First-principles data

Sc₄SSeTe₄ [Cm, No. 8] | r²SCAN+D3(BJ) | volume 27 Å³ per atom
Sc₂Al₂GaN₅ [R3̄m, No. 166] | PET-OMat-S (machine-learned potential) | volume 10 Å³ per atom
MnP-type IrSi [Pnma, No. 62], +3% strain applied along the [010] axis | GGA-PBEsol | volume 14 Å³ per atom; vs expt.: unstrained IrSi (Pnma): volume 13.99 Å³/atom (diffraction)
wolframite-type MnMoO₄ [P2/c, No. 13], -1.5% biaxial strain parallel to (001) | GGA-PBEsol | volume 11 Å³ per atom; vs expt.: unstrained MnMoO4 (C2/m): volume 14.23 Å³/atom (diffraction)
Pb3GeO [Pm-3m] | SCAN+rVV10 | volume 24 Å³ per atom
SrY₂Cl₈ [P4/mmm, No. 123] | SevenNet-l3i5 (machine-learned potential) | volume 28 Å³ per atom
BaCu₂As₂ [P4/nmm, No. 129] | r2SCAN meta-GGA | volume 20 Å³ per atom
HfZr₃SiC₂ [Cmcm, No. 63] | HSE03 | volume 16 Å³ per atom
Ti₃MoAl₂ [P3̄m1, No. 164] | EAM (force field) | volume 18 Å³ per atom
ZrVCu₂Ga₄ [P4mm, No. 99] | r2SCAN meta-GGA | volume 15 Å³ per atom
Co₄CuSe₈ [F4̄3m, No. 216], -1.2% strain applied along the [001] axis | GGA-PBEsol | volume 18 Å³ per atom
Hf4NbC5 [I4/m] | r2SCAN meta-GGA | volume 12 Å³ per atom
FeCo₂Sn [P4/mmm, No. 123] | MACE-MPA-0 (machine-learned potential) | volume 13 Å³ per atom
Li₂SrCaMg₂Si₂N₆ [C2, No. 5] | r2SCAN meta-GGA | volume 12 Å³ per atom
Ni3Pt4Cu [P4/mmm], at 2.5 GPa | r2SCAN meta-GGA (remark: doubtful) | volume 13 Å³ per atom
Co₂Pd₆Ni [Fmmm, No. 69] | GGA-PBEsol | volume 13 Å³ per atom
C₆H₃F₃ [C2/c, No. 15], at p = 3 GPa | r²SCAN+D3(BJ) | volume 9 Å³ per atom; vs expt.: C6H3F3 (C2/c) at ambient pressure: volume 11.65 Å³/atom (233 K, diffraction)
Zn₄SeSTe₂ [Aem2, No. 39] | optPBE-vdW | volume 26 Å³ per atom
Cd3Be2STe4 [Cm] | GGA-PBEsol | volume 27 Å³ per atom
Mo₂Cr₃C₂ [C2/m, No. 12], -1.2% strain applied along the [100] axis | HSE06 hybrid DFT | volume 10 Å³ per atom
MnAgF6 [R-3] | SevenNet-l3i5 (machine-learned potential) | volume 14 Å³ per atom
SiCP₂ [P2₁, No. 4] | PET-OMat-S (machine-learned potential) | volume 15 Å³ per atom
Bi₂O₂Se [I4/mmm, No. 139], -0.75% strain applied along the [100] axis | r²SCAN0 | volume 18 Å³ per atom; vs expt.: unstrained Bi2O2Se (I4/mmm): volume 18.49 Å³/atom (diffraction)
Sc₄AgNi₂Hg [R3̄m, No. 166] | PET-OMat-S (machine-learned potential) | volume 19 Å³ per atom
LiC₂S₂ [C2/m, No. 12] | HSE06 hybrid DFT | volume 19 Å³ per atom
LaSiO [R3̄m, No. 166] | MACE-MPA-0 (machine-learned potential) | volume 20 Å³ per atom
HfCoGe [Pnma, No. 62] | r2SCAN meta-GGA | volume 15 Å³ per atom
VGe2 [I4/mmm] | GGA-PBEsol | volume 14 Å³ per atom
LiNbO3-type TiMnO₃ | GGA-PBEsol | volume 10 Å³ per atom; vs expt.: TiMnO3 (R-3): volume 10.89 Å³/atom (diffraction)
wurtzite-stannite MgCu₂SiSe₄, -0.5% strain applied along the [010] axis | CHGNet 0.3.0 (machine-learned potential) | volume 22 Å³ per atom; vs expt.: unstrained MgCu2SiSe4 (Pmn21): volume 21.98 Å³/atom (293 K, diffraction)
Cs₂TlAlCl₆ [Fm3̄m, No. 225], -1.5% biaxial strain parallel to (111) | PET-OMat-S+D3(BJ) (machine-learned potential) | volume 31 Å³ per atom
Ti₃Ni₄Ge₄ [Immm, No. 71], at p = 3 GPa | GGA-PBEsol | volume 13 Å³ per atom